First-principles data

[rVV10] TiFeI6 (space group R3), sheet, 1 layer: cleavage energy = 0.3 J/m^2
[HSE06@PBE] BaCdSbF (space group P4/nmm), (100) surface, film 4.6 angstroms in thickness: ionization energy = 3.8 eV
[DFT-PBE] Al₂AsSb (space group R3m), neutral As vacancy, supercell of 28 atoms: mean outward relaxation of the nearest neighbours around the defect = -0.158 angstrom, largest host-atom relaxation distance = 0.964 angstrom
[MACE-MPA-0 (machine-learned potential)] La₈O₄SeS₇ (space group P1): shear modulus (VRH average) = 31.16 GPa, VRH-averaged elastic modulus E = 81.68 GPa, highest Γ-point phonon frequency of the simulation cell = 394.0 cm-1, energy relative to the composition-weighted average of La₂OSe₂ and La₂OS₂ in their P21/c forms = 2.555 meV atom⁻¹, Poisson's ratio ν_H in the Hill approximation = 0.311, aggregate compressional wave velocity V_P = 4.608 km/s
[DFT-PBEsol] WC-type NbN, (112̄0) surface, film 7.4 angstroms in thickness (remark: doubtful: it includes the strain energy of another functional's geometry): surface energy per unit area = 3.2 J/m^2
[DFT-PBE] WMoSi₄ (space group P2₁/m), (010) surface, film 6.8 angstroms in thickness: mean density of states in a window of roughly ±0.2 eV centred on E_F = 0.639 states/eV per atom
[DFT-PBE] Ba₃Zn₂As₄ (space group C2/m), (010) surface, film 9.0 angstroms in thickness (remark: doubtful: the gap is so narrow that the bands may be crossed or inverted): calculated energy band gap = 0.1 eV
[PBEsol+D3(BJ)] Na₂Be₂O₃ (space group P2₁/c) (remark: doubtful: it includes the strain energy of another functional's geometry): E_f = -2.2 eV atom⁻¹
[DFT-PBEsol] AlVC₂ (space group P6₃mc), neutral C self-interstitial, supercell of 32 atoms (remark: doubtful): M_tot per cell = 0.095 μB
[DFT-PBE] Si₂C (space group Imm2), neutral Si vacancy (next to 4 Si), silicon-rich, 30 atoms/cell: formation energy E_f = 0.4 eV
[PET-OMat-S+D3(BJ) (machine-learned potential)] Li3PSe4 (space group I-42m): shear modulus (VRH average) = 7.93 GPa, VRH-averaged elastic modulus E = 21.94 GPa, elastic stiffness coefficient c11 = 39.89 GPa, elastic stiffness coefficient c12 = 27.06 GPa, elastic stiffness coefficient c13 = 29.70 GPa, elastic stiffness coefficient c33 = 32.78 GPa
[PBE+D3(BJ)] Si₂CGe (space group R3m), (112̄0) surface, film 5.3 angstroms in thickness: surface energy per unit area = 1.5 J/m^2
[rigid-ion Morse (force field)] MgZnO2 (space group Cm), (010) surface, 5.0 Å film: surface energy per unit area = 1.3 J/m^2
[DFT-PBE] PtPd, (100) slab, parent-cubic {111} orientation, thickness of about 9 Å, with replacement of the outermost palladium by nickel: work function φ = 5.4 eV
[rev-vdW-DF2] GeCrTe₃ (space group R3̄): volume per atom = 28 Å3/atom; vs measured: volume = 27.36 Å³/atom (270 K, diffraction)
[DFT-PBE] Hf2Si, (101) film, about 10 Å thick, with Ga for the outermost Si: work function φ = 3.3 eV
[DFT (LDA)] Cu₂NI (space group I4̄m2), (100) surface, film 7.1 angstroms in thickness: mean density of states in a window of roughly ±0.2 eV centred on E_F = 0.489 states/eV per atom
[PET-MAD-S 1.6 (machine-learned potential)] hexagonal TiB₂, neutral C at an interstitial site, boron-rich, 24 atoms/cell: formation energy E_f = 5.6 eV
[DFT (r2SCAN)] lautite (CuAsS), P-for-As substitution, 12.5% P doping: mean density of states in a window of roughly ±0.4 eV centred on E_F = 0.071 states/eV per atom
[r2SCAN+rVV10] Bi₂Sb₂SeTe₅, neutral Bi vacancy in a sheet, supercell of 20 atoms (remark: doubtful): work function φ = 5.4 eV
[PET-MAD-S 1.6 (machine-learned potential)] Zr₃N₂ (space group R3̄c), (0001) surface, film 10.5 angstroms in thickness: surface energy per unit area = 2.6 J/m^2
[r2SCAN+D3(BJ)] Sn₃Se₄S₂ (space group P1̄), atomically thin sheet, 1 layer thick (remark: doubtful): average electron effective mass = 0.34 m_0
[DFT-PBE] MoPt2-type VNi₂: mean density of states in a window of roughly ±0.2 eV centred on E_F = 0.902 states/eV per atom, average band velocity magnitude at E_F = 3.347 10⁵ m/s
[PET-OMAD-S+D3(BJ) (machine-learned potential)] beta-Si₃N₄, (0001) surface, film 7.3 angstroms in thickness: surface energy per unit area = 3.2 J/m^2; vs measured: Si3N4 (phase not stated): mean surface energy = 1.8 J/m² (powder, clean, not oxidised)
[hybrid DFT (HSE06)] GeSc₂Te₄ (space group I4̄m2), (100) surface, film 5.8 angstroms in thickness: calculated minimum direct band gap = 1.761 eV
[DFT (r2SCAN)] InAl₃C₃ (space group P6̄m2), Sn-for-Al substitution (4-fold site), 8.33% Sn doping: mean density of states in a window of roughly ±0.4 eV centred on E_F = 0.179 states/eV per atom
[BLYP] M-type YTaO₄, (010) surface, film 16.6 angstroms in thickness: calculated minimum direct band gap = 3.585 eV; vs measured: bulk YTaO4 (C2/c): band gap = 5.0 eV (transmittance)
[DFT-PBEsol] BiSb3SeTe5 (space group Cm): unit-cell edge length a = 19.96 angstrom, cell length b = 4.253 angstrom, cell length c = 7.378 angstrom, density ρ = 6.898 g cm⁻³, ⟨d_NN⟩ = 2.965 angstrom, β (conventional cell) = 97.07 degrees
[DFT (r2SCAN)] Pb₂ZrTiO₆ (space group I4/m) (remark: doubtful): average electron effective mass = 0.85 m_0
[PET-OMat-S+D3(BJ) (machine-learned potential)] Hf₃ZrO₈ (space group Pmm2), Bi-for-Hf substitution (site 1 of 2), site fraction 1/6: ΔE_sub = 8.2 eV
[DFT (LDA)] Hf₃Sb (space group P6₃/mmc), (0001) surface, film 7.7 angstroms in thickness: mean density of states in a window of roughly ±0.2 eV centred on E_F = 1.087 states/eV per atom
[DFT-PBE] TaWSe₄, neutral Ta vacancy in a sheet, supercell of 36 atoms: distance between the outermost atomic planes = 3.572 angstrom, mean outward relaxation of the nearest neighbours around the defect = 0.060 angstrom, largest host-atom relaxation distance = 0.160 angstrom